{"formula": "LiGaSe2", "sg": "Pna21", "xc": "DFT (PBE)", "length of lattice vector a [Å]": 6.958, "lattice parameter b [Å]": 8.343, "c lattice constant [Å]": 6.658, "observed": "a = 6.832, b = 8.237, c = 6.535 Å (diffraction, on the paper's own axes)"}
{"formula": "orthorhombic silicon monophosphide", "xc": "RPBE", "remark": "it relaxed far from the starting structure", "length of lattice vector a [Å]": 3.558, "lattice parameter b [Å]": 20.737, "c lattice constant [Å]": 18.350, "observed": "a = 3.526, b = 20.563, c = 13.666 Å (293 K, diffraction, on the paper's own axes)"}
{"formula": "rhombohedral S", "sg": "R-3", "xc": "DFT (PBE)", "remark": "it relaxed far from the starting structure", "length of lattice vector a [Å]": 10.996, "c lattice constant [Å]": 5.722, "observed": "a = 10.818, c = 4.28 Å"}
{"formula": "B3 beryllium monosulfide", "xc": "r²SCAN+D3", "length of lattice vector a [Å]": 4.843, "observed": "a = 4.865 Å (sphalerite, 298 K)"}
{"formula": "AlB2-type chromium diboride", "sg": "P6/mmm", "xc": "vdW-DF2", "length of lattice vector a [Å]": 2.972, "c lattice constant [Å]": 3.150, "observed": "a = 2.969, c = 3.066 Å (θ, AlB2 type)"}
{"formula": "NiAs-type PtSn", "sg": "P63/mmc", "xc": "r²SCAN+D4", "length of lattice vector a [Å]": 4.124, "c lattice constant [Å]": 5.463, "observed": "a = 4.11 Å (NiAs type)"}
{"formula": "Heusler Pd2HfAl", "sg": "Fm-3m", "xc": "r²SCAN+D4", "length of lattice vector a [Å]": 6.372, "observed": "a = 6.376 Å (L2_1 Heusler, polycrystal, powder XRD)"}
{"formula": "MgTe2O5", "sg": "Pbcn", "xc": "RPBE", "length of lattice vector a [Å]": 7.509, "lattice parameter b [Å]": 11.035, "c lattice constant [Å]": 6.186, "observed": "a = 7.239, b = 10.658, c = 5.988 Å (295 K, diffraction, on the paper's own axes)"}
{"formula": "triclinic CuWO4", "sg": "P-1", "xc": "r2SCAN meta-GGA", "length of lattice vector a [Å]": 4.720, "lattice parameter b [Å]": 4.874, "c lattice constant [Å]": 5.874, "unit cell angle ∠(b, c) [degrees]": 87.78, "lattice parameter β [degrees]": 82.03, "interaxial angle gamma [degrees]": 86.96, "observed": "a = 4.71, b = 5.845, c = 4.888 Å (on the paper's own axes)"}
{"formula": "Ta", "sg": "Im-3m", "xc": "r2SCAN meta-GGA", "length of lattice vector a [Å]": 3.303, "observed": "a = 3.3 Å (bcc, 298 K)"}
{"formula": "Td-tungsten(IV) telluride", "xc": "r²SCAN+D3", "length of lattice vector a [Å]": 3.498, "lattice parameter b [Å]": 6.275, "c lattice constant [Å]": 14.269, "observed": "a = 3.496, b = 6.282, c = 14.073 Å (orthorhombic Td, earlier experimental lattice parameter, on the paper's own axes)"}
{"formula": "B2 YMg", "sg": "Pm-3m", "xc": "SCAN", "length of lattice vector a [Å]": 3.802, "observed": "a = 3.789 Å (diffraction)"}
{"formula": "NaCl-type barium monosulfide", "xc": "revPBE+D3", "length of lattice vector a [Å]": 6.360, "observed": "a = 6.37 Å (face-centered cubic)"}
{"formula": "hexagonal diiron phosphide", "xc": "revPBE+D3", "length of lattice vector a [Å]": 5.719, "c lattice constant [Å]": 3.374, "observed": "a = 5.865, c = 3.456 Å (Fe2P type)"}
{"formula": "rock-salt hafnium(III) nitride", "sg": "Fm-3m", "xc": "HSE06+D3", "length of lattice vector a [Å]": 4.480, "observed": "a = 4.518 Å (fcc)"}
{"formula": "tungsten tetrachloride oxide", "sg": "I4", "xc": "vdW-DF2", "length of lattice vector a [Å]": 8.679, "c lattice constant [Å]": 4.006, "observed": "a = 8.48, c = 3.99 Å"}
{"formula": "zirconium tin carbide MAX phase", "xc": "r²SCAN+D4", "length of lattice vector a [Å]": 3.368, "c lattice constant [Å]": 14.632, "observed": "a = 3.358, c = 14.57 Å (211 MAX phase)"}
{"formula": "Cs2Cd3Te4", "sg": "Ibam", "xc": "LAK", "length of lattice vector a [Å]": 6.914, "lattice parameter b [Å]": 13.450, "c lattice constant [Å]": 15.949, "observed": "a = 6.667, b = 13.01, c = 15.39 Å (diffraction, on the paper's own axes)"}
{"formula": "PtHg2", "sg": "P4/mmm", "xc": "BLYP", "length of lattice vector a [Å]": 4.980, "c lattice constant [Å]": 3.039, "observed": "a = 4.675, c = 2.918 Å (PtHg2 type, tetragonal)"}
{"formula": "Ta4AlC3", "sg": "P63/mmc", "xc": "revTPSS", "length of lattice vector a [Å]": 3.112, "c lattice constant [Å]": 24.129, "observed": "a = 3.09, c = 23.71 Å (β, 413 MAX phase)"}
{"formula": "phenakite-type dilithium tetrafluoroberyllate", "xc": "revPBE+D3", "length of lattice vector a [Å]": 13.390, "c lattice constant [Å]": 8.975, "observed": "a = 13.19, c = 8.87 Å (H1_3 type)"}
{"formula": "Lu5In3", "sg": "P63/mcm", "xc": "vdW-DF3-opt2", "length of lattice vector a [Å]": 8.791, "c lattice constant [Å]": 6.298}
{"formula": "D022 niobium trialuminide", "xc": "r²SCANh", "length of lattice vector a [Å]": 3.826, "c lattice constant [Å]": 8.567, "observed": "a = 3.845, c = 8.601 Å (diffraction)"}
{"formula": "aluminate sodalite Ca4Al6WO16", "sg": "I-43m", "xc": "rev-vdW-DF2", "length of lattice vector a [Å]": 9.397, "observed": "a = 9.29 Å (diffraction)"}
{"formula": "NaGe3P3", "sg": "Pmc21", "xc": "optB88-vdW", "length of lattice vector a [Å]": 3.664, "lattice parameter b [Å]": 8.360, "c lattice constant [Å]": 10.454, "observed": "a = 3.628, b = 8.407, c = 10.332 Å (93 K, diffraction, on the paper's own axes)"}
{"formula": "monoclinic lithium zirconium oxide", "sg": "C2/c", "xc": "HSE06 hybrid DFT", "length of lattice vector a [Å]": 5.403, "lattice parameter b [Å]": 8.990, "c lattice constant [Å]": 5.410, "lattice parameter β [degrees]": 112.73, "observed": "a = 5.427, b = 9.031, c = 5.423 Å (powder X-ray diffraction, on the paper's own axes)"}
{"formula": "alpha-anhydrous beryllium sulfate", "xc": "r²SCAN+D4", "length of lattice vector a [Å]": 4.441, "c lattice constant [Å]": 6.906, "observed": "a = 4.49, c = 6.9 Å (diffraction)"}
{"formula": "MnGeO3", "sg": "Pbca", "xc": "revPBE+D3", "remark": "D3 may have made this false", "length of lattice vector a [Å]": 5.481, "lattice parameter b [Å]": 19.412, "c lattice constant [Å]": 9.242, "observed": "a = 5.477, b = 19.267, c = 9.248 Å (diffraction, on the paper's own axes)"}
{"formula": "Cs2AgF4", "sg": "Cmce", "xc": "DFT (PBE)", "length of lattice vector a [Å]": 14.444, "lattice parameter b [Å]": 6.637, "c lattice constant [Å]": 6.636}
{"formula": "arsenous iodide", "sg": "R-3", "xc": "rev-vdW-DF2", "remark": "it relaxed far from the starting structure", "length of lattice vector a [Å]": 7.127, "c lattice constant [Å]": 20.143, "observed": "a = 7.215, c = 21.468 Å"}
{"formula": "Pt2B", "sg": "P63/mmc", "xc": "optB86b-vdW", "length of lattice vector a [Å]": 2.926, "c lattice constant [Å]": 10.384}
{"formula": "Ni2TiSn", "sg": "Fm-3m", "xc": "OFR2", "length of lattice vector a [Å]": 6.045, "observed": "a = 6.089 Å (diffraction)"}